Calculated properties

| Compound | Space group | System | Method | Remark | Result | measured |
|---|---|---|---|---|---|---|
| PdNiCuSi | I-4m2, No. 119 | using the PdNiCuGa cell parameters | DFT (r2SCAN) | - | density of states within about 0.2 eV of the Fermi level 0.516 states/eV per atom; mean Fermi velocity 5.563 10⁵ m/s; largest spin moment on one atom 0.000 μB; Drude plasma energy (mean over directions) 6.785 eV; Drude plasma energy (in the basal plane) 5.989 eV; Drude plasma energy (along c) 8.147 eV | - |
| CaMnS2O8 | C2/m, No. 12 | - | hybrid DFT (HSE06) | without LO-TO splitting | highest zone-center phonon 1268 cm-1 | - |
| NaLi2Nb3O6 | Cm, No. 8 | - | DFT (r2SCAN) | - | hole mass (harmonic mean over directions) 0.717 m_e; highest zone-centre vibration of the computed cell 640.4 cm⁻¹; energy of mixing from LiNbO2 and NaNbO2 in the R3m structure 21.04 meV/atom | - |
| D022 MoNi3 | - | - | hybrid DFT (HSE06) | - | lowest optical phonon at the zone centre (negative if imaginary) 192.6 cm⁻¹ | - |
| V2W2CN | I-4m2, No. 119 | - | hybrid DFT (HSE06) | - | density of states within about 0.2 eV of the Fermi level 0.348 states/eV per atom | - |
| TaCu3Zn2 | P4/mmm, No. 123 | - | OFR2 | - | volume 13 Å³/atom | - |
| wolframite-type gallium tantalate | - | - | MACE-MPA-0 (machine-learned potential) | - | formation energy -2.6 eV/atom | - |
| CaSbNO2 | Ima2, No. 46 | - | DFT-PBEsol | without LO-TO splitting | highest zone-center phonon 838 cm-1 | - |
| high-pressure hexagonal lithium carbonate | - | - | PET-MAD-S 1.6 (machine-learned potential) | - | volume 8 Å³/atom | Li2CO3 (C2/c): volume = 9.88 Å³/atom (diffraction) |
| SnGeTe3 | P-31m, No. 162 | - | rVV10 | - | density of states within about 0.4 eV of the Fermi level 0.402 states/eV per atom; shear modulus (Hill average) 9.03 GPa; Young's modulus (Hill average) 24.60 GPa; elastic constant C11 53.36 GPa; elastic constant C12 23.89 GPa; elastic constant C13 19.81 GPa | - |
| zinc-blende ZnSe | - | - | HSEsol | - | calculated band gap 2.3 eV | band gap = 2.82 eV |
| ordered PbSe0.5Te0.5 | R-3m, No. 166 | - | DFT (r2SCAN) | - | calculated band gap 0.9 eV | PbSe0.5Te0.5 (alloy, Fm-3m): band gap = 0.3 eV (300 K, optical gap) |